Computed values

We ran r²SCAN on Sn3Ti2Si (Pmma) and found that its bulk modulus K is 91 GPa.

When AgPt2Mg4 (R-3m) is calculated with r²SCAN, the bulk modulus K is 88 GPa.

When OsScGe (P-62m) is calculated with r²SCAN, the bulk modulus K is 179 GPa.

We ran r²SCAN on Ba3SiO5 (I4/mcm) and found that its bulk modulus K is 83 GPa.

When PbSc2S (R-3m) is calculated with r²SCAN, the bulk modulus K is 80 GPa.

When Sr3Nd2Sn4 (P21/c) is calculated with r²SCAN, the bulk modulus K is 35 GPa.

We ran r²SCAN on YAg (Pm-3m) and found that its bulk modulus K is 73 GPa. When YAg (Pm-3m) is measured, the bulk modulus is 70.1 GPa (single crystal, from measured single-crystal elastic constants).

When Nb3Te4 (P63/m) is calculated with r²SCAN, the bulk modulus K is 62 GPa. As measured, it has a bulk modulus of 70 GPa (synchrotron powder X-ray diffraction in a diamond anvil cell).

We ran r²SCAN on SnMn (P6/mmm) and found that its bulk modulus K is 63 GPa.

When Ca3Ir4Ge4 (I-43m) is calculated with r²SCAN, the bulk modulus K is 132 GPa.

We ran r²SCAN on TbLiS2 (R-3m) and found that its bulk modulus K is 51 GPa.

When BiCdP (C2) is calculated with r2SCAN+rVV10, the bulk modulus K is 35 GPa.

We ran r2SCAN+rVV10 on Ba3Si2B6O16 (P-1) and found that its bulk modulus K is 92 GPa.

We ran r²SCAN on orthorhombic SnTi3 and found that its bulk modulus K is 110 GPa.

When BiCsO2 (C2/c) is calculated with r²SCAN, the bulk modulus K is 23 GPa.

When Ga3Cu3SiSe8 (P-4) is calculated with r²SCAN, the bulk modulus K is 58 GPa.